* triclinic C$_{14}$H$_{14}$N$_4$O$_6$ (#2), at 4.5 gigapascals: rVV10 mean atomic volume 7.7 A^3/atom; vs observed: C14H14N4O6 (P-1) at ambient pressure: volume 9.12 Å³/atom (100 K, diffraction)
* monoclinic Ti$_4$NbMo$_3$Fe$_4$ (#10): r²SCAN mean atomic volume 14.6 A^3/atom
* tetragonal ZnGa$_3$ (#123): PBEsol mean atomic volume 16.7 A^3/atom
* hexagonal TaNiGa (#189), +1% (0001) biaxial strain: PET-OMat-S (machine-learned potential) mean atomic volume 14.5 A^3/atom